Calculated properties

[derived from HSE06 and from r²SCAN's bands fitted to HSE06's (with spin-orbit coupling)] RbCuPdSe5 in P2_1/m: bandgap calculated with spin–orbit coupling (SOC) = 1.75 eV
[HSE06] Ba7HfSn6O21 in R-3: bandgap calculated with spin–orbit coupling (SOC) = 3.41 eV, density ρ = 7.38 g/cm³, E_compound − E_competing phases = -1 meV/atom
[derived from HSE06 and from r²SCAN's bands fitted to HSE06's (with spin-orbit coupling)] Li6BeO4 in Pban, temperature: 300, bands: hse06, carriers: holes, doping: 19: bandgap calculated with spin–orbit coupling (SOC) = 7.20 eV
[derived from HSE06 and from r²SCAN's bands fitted to HSE06's (with spin-orbit coupling)] CuBe2BS4 in I-42m, temperature: 300, bands: hse06, carriers: holes, doping: 19: bandgap calculated with spin–orbit coupling (SOC) = 3.35 eV
[derived from HSE06 and from r²SCAN's bands fitted to HSE06's (with spin-orbit coupling)] CuBSeS in I212121, temperature: 300, bands: hse06, carriers: holes, doping: 19: bandgap calculated with spin–orbit coupling (SOC) = 2.55 eV
[derived from HSE06 and from r²SCAN's bands with HSE06's correction to the gap (with spin-orbit coupling)] HoCuS2 in P3m1, temperature: 300, carriers: holes, doping: 19 (remark: 4f levels left out): bandgap calculated with spin–orbit coupling (SOC) = 2.23 eV
[derived from HSE06 and from r²SCAN's bands with HSE06's correction to the gap (with spin-orbit coupling)] La2O2Te in I4/mmm, temperature: 300, carriers: holes, doping: 19: bandgap calculated with spin–orbit coupling (SOC) = 2.57 eV
[derived from HSE06 and from r²SCAN's bands with HSE06's correction to the gap (with spin-orbit coupling)] BeGa2Te4 in I-4: bandgap calculated with spin–orbit coupling (SOC) = 1.31 eV
[derived from HSE06 and from r²SCAN's bands with HSE06's correction to the gap (with spin-orbit coupling)] I-AuBr, temperature: 300, carriers: electrons, doping: 19: bandgap calculated with spin–orbit coupling (SOC) = 2.29 eV
[derived from HSE06 and from r²SCAN's bands fitted to HSE06's (with spin-orbit coupling)] ZnBe4S5 in C2: bandgap calculated with spin–orbit coupling (SOC) = 4.07 eV
[r²SCAN's bands with HSE06's correction to the gap (with spin-orbit coupling)] CsScPb in P4/nmm, temperature: 300, carriers: electrons, doping: 19: bandgap calculated with spin–orbit coupling (SOC) = 1.01 eV
[derived from HSE06 and from r²SCAN's bands with HSE06's correction to the gap (with spin-orbit coupling)] TlHoS2 in R-3m, temperature: 300, carriers: holes, doping: 19 (remark: 4f levels left out): bandgap calculated with spin–orbit coupling (SOC) = 1.77 eV
[HSE06 (with r²SCAN's spin-orbit coupling added)] Cs2SBr4 in P4/mmm, gap: HSE06, wavelength: 589, thickness: 500: bandgap calculated with spin–orbit coupling (SOC) = 2.79 eV, computed difference between the minimum direct and fundamental band gaps including spin–orbit coupling = 0.02 eV
[derived from HSE06 and from r²SCAN's bands fitted to HSE06's (with spin-orbit coupling)] Na2Te4O9 in P-1: bandgap calculated with spin–orbit coupling (SOC) = 4.20 eV
[derived from HSE06 and from r²SCAN's bands with HSE06's correction to the gap (with spin-orbit coupling)] Li2HgSnTe4 in I-42m: bandgap calculated with spin–orbit coupling (SOC) = 1.02 eV
[derived from HSE06 and from r²SCAN's bands fitted to HSE06's (with spin-orbit coupling)] ZnBe2S3 in Imm2, temperature: 300, bands: hse06, carriers: holes, doping: 19: bandgap calculated with spin–orbit coupling (SOC) = 3.98 eV
[r²SCAN's bands with HSE06's correction to the gap (with spin-orbit coupling)] AuAlTe2 in Ibam, temperature: 300, carriers: electrons, doping: 19: bandgap calculated with spin–orbit coupling (SOC) = 1.45 eV
[derived from HSE06 and from r²SCAN's bands fitted to HSE06's (with spin-orbit coupling)] ICl in P2_1/c: bandgap calculated with spin–orbit coupling (SOC) = 2.58 eV
[derived from HSE06 and from r²SCAN's bands fitted to HSE06's (with spin-orbit coupling)] InSi2SCl in P3m1, temperature: 300, bands: hse06, carriers: electrons, doping: 19: bandgap calculated with spin–orbit coupling (SOC) = 2.21 eV
[derived from HSE06 and from r²SCAN's bands fitted to HSE06's (with spin-orbit coupling)] delafossite CuAlO2 in R-3m, temperature: 300, bands: hse06, carriers: holes, doping: 19: bandgap calculated with spin–orbit coupling (SOC) = 3.47 eV
[PBE0] Ac2Zr3O9 in Pmma: bandgap calculated with spin–orbit coupling (SOC) = 5.92 eV, density ρ = 6.91 g/cm³
[derived from HSE06 and from r²SCAN's bands fitted to HSE06's (with spin-orbit coupling)] YHSe in P-6m2: bandgap calculated with spin–orbit coupling (SOC) = 2.27 eV
[r²SCAN's bands with HSE06's correction to the gap (with spin-orbit coupling)] BaSrO2 in P6_3/mmc, temperature: 300, carriers: holes, doping: 19: bandgap calculated with spin–orbit coupling (SOC) = 4.28 eV
[r²SCAN's bands with HSE06's correction to the gap (with spin-orbit coupling)] SmAgSe2 in P3m1, temperature: 300, carriers: holes, doping: 19 (remark: 4f levels left out): bandgap calculated with spin–orbit coupling (SOC) = 2.32 eV
[derived from HSE06 and from r²SCAN's bands fitted to HSE06's (with spin-orbit coupling)] PbSn11N16 in P-4m2, temperature: 300, bands: hse06, carriers: electrons, doping: 19: bandgap calculated with spin–orbit coupling (SOC) = 1.39 eV
[derived from HSE06 and from r²SCAN's bands fitted to HSE06's (with spin-orbit coupling)] CsICl2 in R-3m, temperature: 300, bands: hse06, carriers: holes, doping: 19: bandgap calculated with spin–orbit coupling (SOC) = 3.17 eV
[r²SCAN's bands with HSE06's correction to the gap (with spin-orbit coupling)] CaAlTeBr3 in P3m1, temperature: 300, carriers: holes, doping: 19: bandgap calculated with spin–orbit coupling (SOC) = 3.23 eV
[HSE06 (with r²SCAN's spin-orbit coupling added)] Hg6(PF6)Te4F3 in R3, gap: HSE06, wavelength: 589, thickness: 500: bandgap calculated with spin–orbit coupling (SOC) = 3.58 eV, computed difference between the minimum direct and fundamental band gaps including spin–orbit coupling = 0.02 eV
[HSE06] NaBiTi2O6 in R3: bandgap calculated with spin–orbit coupling (SOC) = 3.89 eV, E_compound − E_competing phases = 16 meV/atom [observed: Bi0.5Na0.5TiO3 (rhombohedral perovskite, R3c): band gap 3.07 eV (powder, UV-vis absorption)]
[derived from HSE06 and from r²SCAN's bands fitted to HSE06's (with spin-orbit coupling)] Pb2TiGeO6 in I4mm, temperature: 300, bands: hse06, carriers: holes, doping: 19: bandgap calculated with spin–orbit coupling (SOC) = 3.23 eV
[derived from HSE06 and from r²SCAN's bands with HSE06's correction to the gap (with spin-orbit coupling)] LuHI2 in R3m, temperature: 300, carriers: holes, doping: 19: bandgap calculated with spin–orbit coupling (SOC) = 3.57 eV
[derived from HSE06 and from r²SCAN's bands fitted to HSE06's (with spin-orbit coupling)] spinel ZnGa2O4 in Fd-3m, temperature: 300, bands: hse06, carriers: holes, doping: 19: bandgap calculated with spin–orbit coupling (SOC) = 4.40 eV